DFT results

We ran DFT-LDA on CuSnO2 (P4mm) (remark: doubtful: it relaxed to a cell whose proportions differ from the given one's by over 8%) and found that its formation energy per atom is -1.02 eV atom⁻¹. In experiments on unstrained MoN (hexagonal), the density is 9.2 g/cm³ (298 K). We ran DFT (PBE) on NiAs-type molybdenum mononitride (uniaxial strain ε = +2.4% along [0001]) and found that its cell parameter a is 2.838 angstrom, its c lattice constant is 5.809 angstrom, its mass density is 9.011 g/cm^3, its mean NN distance is 2.190 angstrom, its distance from molybdenum to the closest atom in its first coordination shell is 2.190 angstrom and its longest Mo bond length in the first coordination shell is 2.190 angstrom. When ordered Si0.5Sn0.5 (Pmma) (biaxial ε_∥ = +1.5%, (001) plane) is calculated with DFT (PBE), the atomic volume is 28.2 Å³/atom. When Sr2SnTiO6 (P4/mmm) is calculated with DFT (PBEsol) (remark: doubtful), the direction-averaged hole mass m_h (harmonic mean) is 1.071 m₀. When ZrSiCSn (Pmn2_1) is calculated with r2SCAN meta-GGA (remark: doubtful: it includes the strain energy of another functional's geometry), the formation energy per atom is 0.06 eV atom⁻¹. We ran MACE-MPA-0 (machine-learned potential) on calcium iron hydride (Fm-3m) and found that its arithmetic mean of the Voigt and Reuss shear moduli is 49.01 GPa, its Hill Young's modulus E_H is 119.1 GPa, its elastic stiffness constant C11 is 154.8 GPa, its elastic stiffness constant C12 is 27.13 GPa, its elastic stiffness constant C44 is 41.02 GPa and its ν_VRH is 0.215. We ran MACE-MPA-0 (machine-learned potential) on lead metastannate (Pm-3m) (cell parameters taken from BaSnO3) and found that its bulk modulus B is 111 GPa. We ran DFT (PBEsol) on CuAu-ordered Ga2SbAs (P-4m2) (+0.8% biaxial strain in the (100) plane) and found that its atomic volume is 26.0 Å³/atom. When CuAu-I Ga0.5Al0.5As (uniaxial strain ε = -1.5% along [100]) is calculated with DFT-LDA, the atomic volume is 22.0 Å³/atom. When Zn4VGaO7 (C2/c) is calculated with PBE+U, the magnetic moment per atom is 0.15 Bohr magnetons per atom. As measured, Si0.5Ge0.5 (diamond-type random alloy, Fd-3m) has a highest zone-centre phonon of 490 cm⁻¹ (film, 300 K, Raman scattering). We ran PET-OMAD-S (machine-learned potential) on zinc-blende Si0.5Ge0.5 (remark: without LO-TO splitting) and found that its ω_max(Γ) is 403 cm⁻¹. We ran DFT (PBE) on ordered Hg0.2Zn0.8S (R3m) (+1.2% shear deformation between [0001] and [11-20]) (remark: doubtful) and found that its electron effective mass m* is 0.14 m₀. When Na2Mn3InO8 (R-3m) is calculated with PBE+U, the calculated band gap on the k-point mesh, which may exceed the true gap (0 if below 0.1 eV) is 0.00 eV. We ran DFT (PBEsol) on ordered Sn0.125Si0.875 (P-4m2) and found that its elastic stiffness constant C33 is 138.2 GPa, its elastic stiffness constant C44 is 63.12 GPa, its ν_VRH is 0.241, its H_V (empirical estimate) is 7.963 GPa, its v_L (polycrystal) is 7.152 km/s and its polycrystalline transverse sound velocity is 4.176 km/s. When BaPb2As2O8 (P1) (-2% biaxial strain in the (010) plane) is calculated with GLLB-SC, the electron effective mass m* is 0.59 m₀. When TaNbN2 (Cm) (+1.2% uniaxial strain along [001]) is calculated with DFT-LDA, the longest Nb bond length in the first coordination shell is 2.157 angstrom and the average lateral strain is -0.308 %. Measurements on InSb (cubic, F-43m) find a band gap of 0.18 eV (300 K). When wurtzite indium antimonide is calculated with MS2, the calculated band-gap energy is 0.00 eV. When ordered W0.5Mo0.5Te2 (P-3m1) is calculated with rev-vdW-DF2, the mass density is 8.605 g/cm^3, the mean NN distance is 2.734 angstrom, the cell parameter a is 3.535 angstrom, the c lattice constant is 28.18 angstrom and the average of the 3 shortest interatomic distances from the Te site is 2.734 angstrom. We ran DFT-LDA on Na2NiVO4 (C2/m) (remark: doubtful: it includes the strain energy of another functional's geometry) and found that its formation energy per atom is -1.90 eV atom⁻¹. When CZTS (I-4) is calculated with r2SCAN meta-GGA, the calculated band-gap energy is 0.51 eV. We ran DFT (PBEsol) on Y2CaSe4 (Fd-3m) and found that its elastic stiffness constant C44 is 18.03 GPa and its ν_VRH is 0.415. We ran r2SCAN meta-GGA on NiAg3 (Pmm2) (remark: doubtful) and found that its average Fermi velocity is 4.934 10⁵ m/s. When CuAg2TeS3Br (Cm) is calculated with DFT (PBE), the electron effective mass m* is 0.26 m₀. We ran rev-vdW-DF2 on CoSbO3 (P4mm) (biaxial ε_∥ = -0.8%, (001) plane) and found that its atomic volume is 12.4 Å³/atom.